{"compound": "AgTi4", "space_group": "I4/mmm", "method": "DFT (r2SCAN)", "ρλ along the c-axis [10⁻¹⁶ Ω m²]": 10.40}
{"compound": "niobium subnitride", "space_group": "P4_2/mnm", "method": "DFT (PBEsol)", "remark": "without LO-TO splitting", "highest Γ-point phonon frequency [cm-1]": 626}
{"compound": "cadmium gallium sulfide", "space_group": "P-42m", "method": "DFT (PBEsol)", "remark": "doubtful", "directionally averaged hole effective mass (harmonic mean) [m₀]": 0.862, "experiment": "CdGa2S4 (I-4): hole mass = 0.59 m_e (single crystal, 10 K, analysis of measured exciton spectra)"}
{"compound": "Al3Cu2", "space_group": "P-3m1", "method": "r2SCAN-L", "E_form [eV per atom]": -0.18}
{"compound": "FeLaF6", "space_group": "Fm-3m", "method": "CAM-B3LYP", "net magnetic moment μ [μB/atom]": 0.62}
{"compound": "LiNbO3-type magnesium metasilicate", "method": "DFT (PBEsol)", "Debye temperature from elastic constants [K]": 995.8, "experiment": "MgSiO3 (enstatite, Pbca): Debye temperature = 719 K"}
{"compound": "Rh2Lu2Sb", "space_group": "Immm", "method": "DFT (r2SCAN)", "E_form [eV per atom]": -0.96}
{"compound": "Ta2WNb2C5", "space_group": "P3m1", "method": "DFT (r2SCAN)", "E_form [eV per atom]": -0.26}
{"compound": "LiTCB", "space_group": "P-43m", "method": "PET-OMat-S (machine-learned potential)", "E_form [eV per atom]": -0.11}
{"compound": "Ga2Al2GeAs2Se", "space_group": "C2", "method": "DFT (PBEsol)", "volume per atom [Å³/atom]": 23.2}
{"compound": "AgPt2Sc", "space_group": "P4/mmm", "method": "DFT (LDA)", "density of states within about 0.4 eV of the Fermi energy [states/eV per atom]": 0.196}
{"compound": "Zn4MgSeTe4", "space_group": "R3m", "method": "LAK", "theoretical bandgap [eV]": 1.47}
{"compound": "half-Heusler RhScTe", "method": "DFT (r2SCAN)", "volume per atom [Å³/atom]": 20.6}
{"compound": "Cu2N2C2SO", "space_group": "Pm", "method": "MACE-MPA-0+D3(BJ) (machine-learned potential)", "remark": "doubtful: it relaxed to a cell whose proportions differ from the given one's by over 8%", "lowest zone-center optical phonon frequency (negative if imaginary) [cm-1]": 31.34}
{"compound": "LaZnPO", "space_group": "R-3m", "system": "-4.5% uniaxial strain along [11-20], other dimensions held", "method": "hybrid DFT (HSE06)", "mean nearest-neighbour distance [Å]": 2.370, "d_min(Zn–first shell) [Å]": 2.379, "maximum distance from Zn to its first-shell neighbors [Å]": 2.521}
{"compound": "B2 CoFe", "space_group": "Pm-3m", "method": "mTASK", "density of states within about 0.2 eV of the Fermi energy [states/eV per atom]": 0.158, "average Fermi velocity [10⁵ m/s]": 11.75, "spin polarization P close to the Fermi level [%]": 46.08, "maximum site-projected spin moment [μB]": 3.152, "experiment": "ordered moment = 3.05 μB (ordered CsCl type, for Fe, approximate)"}